DFT results

chalcopyrite AgGaSe2 (space group I-42d) was studied in DFT (r2SCAN), where its single-crystal elastic constant C33 equals 66.78 GPa, its single-crystal elastic constant C44 equals 20.56 GPa, its isotropic Poisson ratio (VRH) equals 0.364, its longitudinal sound velocity vl (polycrystalline) equals 3.794 km/s, its polycrystalline transverse sound velocity equals 1.754 km/s and its θD from elastic constants equals 201.5 K. Experimentally, it has a C33 of 70.7 GPa (inelastic neutron scattering), a C44 of 21.2 GPa (inelastic neutron scattering) and a Debye temperature of 156 K (chalcopyrite).
Within PET-OMAD-S (machine-learned potential), Ta6VC7 (space group Immm) is found to have a formation energy from the elements of -0.6 eV atom⁻¹.
Within DFT (PBE), LiMg2 (space group P63/mmc) (-1% uniaxial strain along [0001]) (remark: doubtful) is found to have a DOS within ~0.2 eV of EF of 0.384 states/eV per atom.
Within PBE+D3(BJ), a sheet of Bi2SSeTe (+1.5% biaxial strain in its plane) (remark: doubtful) is found to have a conduction band minimum below the vacuum level of 4.8 eV.